Computed values

1. Cs2W3O9(TeO3) in P63, no. 173: DFT (PBEsol) unit cell dimension a 7.338 angstrom, cell length c 12.352 angstrom [experiment: a = 7.328, c = 12.408 Å (296 K, diffraction)]
2. monazite CePO4: DFT (PBE) unit cell dimension a 6.508 angstrom, lattice parameter b 7.106 angstrom, cell length c 8.266 angstrom, unit-cell angle β 125.77 ° [experiment: b = 7.016 Å (diffraction, on the paper's own axes)]
3. half-Heusler HfNiSn in F-43m: BLYP unit cell dimension a 6.208 angstrom [experiment: a = 6.091 Å (powder XRD)]
4. hcp Sc: vdW-DF2 unit cell dimension a 3.337 angstrom, cell length c 5.177 angstrom [experiment: a = 3.309, c = 5.273 Å (α)]